With HSE06@PBE, we obtain for Tl<sub>3</sub>GeF<sub>7</sub> (P4/mbm, no. 127) a calculated E<sub>gap</sub> of 4.7 eV.

Calculations on a 2D sheet of ordered InBr<sub>0.75</sub>Cl<sub>0.25</sub> with HSE06@PBE yield a calculated E<sub>gap</sub> of 2.8 eV.

With DFT-PBEsol, we obtain for Pb2SSe (P4/nmm) (remark: doubtful: the gap is so narrow that the bands may be crossed or inverted) a calculated E<sub>gap</sub> of 0.1 eV. As measured, PbS0.5Se0.5 (alloy, Fm-3m) has a band gap of 0.33 eV (300 K).

Calculations on Cd<sub>3</sub>ZnTeSe<sub>3</sub> (Amm2, no. 38) with GLLB-SC yield a calculated E<sub>gap</sub> of 1.3 eV.

Calculations on the (110) surface of LaVN2F2 (Imma) (5.3 Å film) with DFT-PBEsol yield a calculated E<sub>gap</sub> of 1.7 eV.

With optB88-vdW, we obtain for Ag<sub>3</sub>Cu<sub>3</sub>In<sub>2</sub> (Pmm2, no. 25) a calculated E<sub>gap</sub> of 0.0 eV.

With DFT-PBEsol, we obtain for Mg<sub>2</sub>ZnCd<sub>3</sub>O<sub>6</sub> (Cm, no. 8) a calculated E<sub>gap</sub> of 0.6 eV.

With DFT-HSE06, we obtain for LaOBiTe2 (P4/nmm) a calculated E<sub>gap</sub> of 1.0 eV.

Calculations on the (11-20) surface of Y2ScAlN4 (R3m) (8.2 Å film) with DFT-PBE yield a calculated E<sub>gap</sub> of 0.7 eV.

Calculations on YAl<sub>2</sub>GaN<sub>4</sub> (P2/m, no. 10) with DFT (LDA) yield a calculated E<sub>gap</sub> of 0.6 eV.

Calculations on ilmenite-type ZnGeO3 (R-3) with DFT-r2SCAN yield a calculated E<sub>gap</sub> of 3.2 eV.

Calculations on the (010) facet of cotunnite-type CaF<sub>2</sub> (5.5 Å thick film) with HSE06@PBE yield a calculated E<sub>gap</sub> of 8.9 eV. As measured, bulk CaF2 (Fm-3m) has a band gap of 12.0 eV.

Calculations on KRbTa2O6 (C2/m) with DFT-HSE06 yield a calculated E<sub>gap</sub> of 5.1 eV.

Calculations on the (11-20) facet of MgHg<sub>2</sub>STe<sub>2</sub> (P3m1, no. 156) (8.9 Å thick film) with DFT-HSE06 yield a calculated E<sub>gap</sub> of 1.8 eV.

With HSE06@PBE, we obtain for the (001) facet of ordered Mg<sub>0.5</sub>Zn<sub>0.5</sub>O (I4<sub>1</sub>/amd, no. 141) (6.5 Å thick film) a calculated E<sub>gap</sub> of 2.9 eV. In the lab, Mg0.5Zn0.5O (alloy, P63mc) shows a band gap of 4.5 eV (film).

With DFT-PBE, we obtain for NiGe (Pmmn, no. 59) a calculated E<sub>gap</sub> of 0.0 eV.

Calculations on the (0001) facet of hexagonal close-packed Lu (8.0 Å thick film) with PBEsol+SOC yield a calculated E<sub>gap</sub> of 0.0 eV. As measured, bulk Lu (P63/mmc) has a band gap of 0 eV (a metal, no gap).

With mBJ, we obtain for HfSnSi<sub>2</sub>O<sub>8</sub> (Imm2, no. 44) a calculated E<sub>gap</sub> of 4.7 eV.

Calculations on the (010) facet of Al<sub>5</sub>InN<sub>6</sub> (C2/m, no. 12) (13.3 Å thick film) with PBE0@PBE yield a calculated E<sub>gap</sub> of 2.1 eV.

Calculations on the (010) facet of lautite (CuAsS) (5.6 Å thick film) with DFT (LDA) yield a calculated E<sub>gap</sub> of 0.9 eV.

Calculations on t-HfO<sub>2</sub> with DFT-PBE yield a calculated E<sub>gap</sub> of 4.7 eV. Experimentally, HfO2 (monoclinic, P21/c) has a band gap of 5.7 eV.

With r2SCAN+D4, we obtain for zinc-blende GaAs (F-43m, no. 216) a calculated E<sub>gap</sub> of 1.1 eV. Experimentally, it has a band gap of 1.42 eV (cubic, direct).

With AM05, we obtain for the (100) facet of Y<sub>2</sub>AlSnGe<sub>2</sub> (C2/m, no. 12) (20.8 Å thick film) a calculated E<sub>gap</sub> of 0.0 eV.

Calculations on WSe<sub>3</sub> (P4/ncc, no. 130) with HSEsol yield a calculated E<sub>gap</sub> of 0.6 eV.

Calculations on K<sub>3</sub>B<sub>2</sub>Ta<sub>3</sub>O<sub>12</sub> (P-62m, no. 189) with B3LYP yield a calculated E<sub>gap</sub> of 4.5 eV. Experiment gives it a band gap of 4.1 eV (powder, solid-state synthesis, later study).

With DFT-PBEsol, we obtain for the (010) surface of Ga2AlAs3 (Imm2) (6.0 Å film) a calculated E<sub>gap</sub> of 0.2 eV.

Calculations on a sheet of MoSSe (P-3m1) (2 layers) with r2SCAN+rVV10 yield a calculated E<sub>gap</sub> of 1.3 eV. Experiment gives MoSSe (Janus 1H monolayer, P3m1) an optical gap of 1.75 eV (monolayer, 77 K, photoluminescence).

Calculations on zinc-blende InP with AM05 yield a calculated E<sub>gap</sub> of 0.7 eV. Measurements on InP (F-43m) find a band gap of 1.29 eV (298 K).

With HSE06@PBE, we obtain for the (110) facet of rock-salt MgS (7.3 Å thick film) a calculated E<sub>gap</sub> of 2.8 eV.

With HSEsol, we obtain for H<sub>2</sub>CrO<sub>2</sub> (Cmc2<sub>1</sub>, no. 36) (remark: not the ground state) a calculated E<sub>gap</sub> of 2.4 eV.

Calculations on CsRbPdBr3Cl3 (C2) with DFT-HSE06 yield a calculated E<sub>gap</sub> of 1.5 eV.

Calculations on Ta<sub>5</sub>Nb (P2/m, no. 10) with WC yield a calculated E<sub>gap</sub> of 0.0 eV.